Calculated properties

Q: What does DFT-HSE06 give for Pb2Fe2OS2F2 (I4/mmm, no. 139) (under biaxial strain of -1% in the (001) plane)?
A: The magnetic moment is 0.89 μB/atom.

Task: estimate the DFT-r2SCAN result for CdIn2GeO6 (R-3, no. 148).
Answer: bulk modulus 153 GPa

Q: What does MACE-MPA-0 (machine-learned potential) give for Ti3Ir2NiAl3 (P-62m, no. 189)?
A: The shear modulus (Hill average) is 69.34 GPa, the Young's modulus (Hill average) is 179.7 GPa, the elastic constant C11 is 241.9 GPa, the elastic constant C12 is 104.9 GPa, the elastic constant C13 is 109.5 GPa and the elastic constant C33 is 196.4 GPa.

Task: estimate the DFT-r2SCAN result for YPt (P63/mmc, no. 194) (remark: without LO-TO splitting).
Answer: highest zone-center phonon 185 cm-1

Q: What does DSH give for CuPN2 (I-42d, no. 122) (remark: doubtful: the step to a band edge, which was taken from another method's bands, may not hold here)?
A: The calculated band gap is 4.08 eV.

Task: estimate the DFT-PBEsol result for SrAgIn2Ge (I4mm, no. 107).
Answer: bulk modulus 55 GPa

Q: What does DFT-PBEsol give for ZrMo2SiC4 (P3m1) (+1% biaxial strain in the (10-10) plane)?
A: The density of states within about 0.2 eV of the Fermi level is 0.336 states/eV per atom, the energy relative to the unstrained cell is 2.105 meV/atom and the mean in-plane stress, positive in tension is 2.802 GPa.

Q: What does DFT-PBEsol give for Ta2Al (P-62m) (remark: without LO-TO splitting)?
A: The highest zone-center phonon is 336 cm-1.

Q: What does AM05 give for OsSi2 (osmium disilicide) (Fm-3m, no. 225) (remark: without LO-TO splitting)?
A: The highest zone-center phonon is 299 cm-1.

Task: estimate the DFT (LDA) result for Ti2AlC (R-3m, no. 166).
Answer: lowest optical phonon at the zone centre (negative if imaginary) 183.5 cm⁻¹

Q: What does DFT-PBEsol give for MgZn2CdTe2Se2 (Pm, no. 6)?
A: The bulk modulus is 48 GPa.

Task: estimate the r2SCAN+D3(BJ)-ATM+SOC result for La2CdCu (Amm2, no. 38).
Answer: formation energy -0.16 eV/atom

Q: What does DFT-PBEsol give for WNb2Mo5 (I4/mmm, no. 139)?
A: The lowest optical phonon at the zone centre (negative if imaginary) is 147.2 cm⁻¹, the resistivity from phonons at 300 K (in the basal plane) is 4.562 μΩ cm, the resistivity from phonons at 300 K (along c) is 4.699 μΩ cm, the electron-phonon coupling constant λ is 0.266 and the electrons' mean free path at 300 K is 18.25 nm.

Task: estimate the DFT-PBEsol result for In3Al2N4Sb (Imm2, no. 44).
Answer: density of states within about 0.2 eV of the Fermi level 0.191 states/eV per atom

Q: What does DFT (LDA) give for Hg4Zn3Se2Te5 (R3m, no. 160)?
A: The volume is 29.4 Å³/atom.

Task: estimate the DFT-PBEsol result for rock salt indium phosphide (under biaxial strain of +1% in the (110) plane).
Answer: lowest optical phonon at the zone centre (negative if imaginary) 150.7 cm⁻¹

Experiment gives unstrained FeGe (P6/mmm) an ordered moment of 1.6 μB (single crystal, for Fe, 4.2 K, single-crystal neutron diffraction).
Task: estimate the LAK result for hexagonal FeGe (P6/mmm) (+3% biaxial strain in the (10-10) plane, other dimensions held).
Answer: density of states within about 0.2 eV of the Fermi level 0.460 states/eV per atom, spin polarisation near the Fermi level -12.37 % and largest spin moment on one atom 2.722 μB

Q: What does DFT (LDA) give for chalcopyrite NaPN2 (I-42d)?
A: The electron effective mass is 0.84 m_e.

Q: What does DFT-HSE06 give for K2NiF4-type Rb2MgF4 (I4/mmm)?
A: The calculated smallest direct gap is 8.592 eV.

Task: estimate the DFT-r2SCAN result for TiPdNiGa (F-43m) (on the lattice of TiPdNiAl).
Answer: lowest optical phonon at the zone centre (negative if imaginary) 72.91 cm⁻¹

Q: What does DFT-HSE06 give for SrMgS2O8 (R-3, no. 148) (in the BaMgS2O8 lattice)?
A: The calculated band gap is 7.65 eV.

Q: What does SevenNet-0 (machine-learned potential) give for Cs4Sn3PbSb4 (P3m1, no. 156)?
A: The lowest optical phonon at the zone centre (negative if imaginary) is 19.10 cm⁻¹.

Task: estimate the DD-r2SCANH result for Sn3TeSe5 (R3, no. 146) (under biaxial strain of -0.75% in the (0001) plane).
Answer: calculated smallest direct gap 1.252 eV

Task: estimate the DFT-PBEsol result for BaPt3Ge2 (P6/mmm, no. 191).
Answer: bulk modulus 120 GPa